DFT results

Calculations on Ni$_6$Ge$_2$P (No. 189) (biaxially strained by +2% in the (0001) plane) with SevenNet-l3i5 (machine-learned potential) yield a volume per atom of 12 Å³ per atom.
With PET-OMAD-S+D3(BJ) (machine-learned potential), we obtain for Al4GaInN6 (Cm) a K$_0$ of 188 GPa.
Calculations on LiNbO$_3$ (No. 14) (+3% [010] uniaxial strain) with PBEsol yield a volume per atom of 12 Å³ per atom. When unstrained LiNbO3 (R3c) is measured, the volume is 10.55 Å³/atom (diffraction).
With PBEsol, we obtain for MgZn$_5$O$_6$ (No. 156) (biaxially strained by -1.5% in the (10$\bar{1}$0) plane) a c lattice constant of 15.36 angstrom, a mass density of 5.288 g/cm³, an average nearest-neighbor distance of 1.964 angstrom, a shortest center-to-vertex distance in the Mg coordination polyhedron of 1.954 angstrom, a d$_{max}$ from Mg to its first coordination shell of 1.973 angstrom and a lattice strain Δd/d$_0$ of the (10$\bar{1}$0) planes of 1.692 %.
With SCAN, we obtain for anatase-type ZrO2 (I41/amd) an electron effective mass of 0.64 mₑ.
Calculations on AlZr$_2$NbO$_8$ (No. 82) with PBEsol yield an electron effective mass of 1.34 mₑ.
With SevenNet-0 (machine-learned potential), we obtain for LiAgH2O2 (Pma2) (remark: doubtful: it relaxed to a cell whose proportions differ from the given one's by over 8%) a K$_0$ of 29 GPa.
Calculations on La$_6$HgInC$_2$ (No. 123) with SevenNet-0 (machine-learned potential) yield a formation energy per atom of -0.4 eV per atom.
With PBE+D3(BJ), we obtain for Si$_8$C$_7$Ge (No. 6) (biaxially strained by -0.5% in the (001) plane) a calculated band gap of 0.0 eV.
With rVV10, we obtain for WMoTe4 (Pm) (+1.5% shear strain between [010] and [001]) a near-Fermi-level density of states (DOS, window half-width ≈ 0.4 eV) of 0.329 states/eV per atom, an elastic strain energy of 0.374 meV atom⁻¹ and a shear stress component of 0.310 GPa.
Calculations on TeMoO$_6$ (No. 99) (fixed WMoO$_6$ cell) with PBEsol (remark: without LO-TO splitting) yield a highest-frequency Γ mode without LO–TO splitting of 964 1/cm.
With PET-OMAD-S (machine-learned potential), we obtain for wurtzite InSb (P63mc) (+0.75% uniaxial strain along [1-100]) (remark: without LO-TO splitting) a highest-frequency Γ mode without LO–TO splitting of 173 1/cm. Experiment gives unstrained InSb (F-43m) a highest zone-centre phonon of 179.5 cm⁻¹ (300 K, THz-TDS and far-FTIR reflectivity).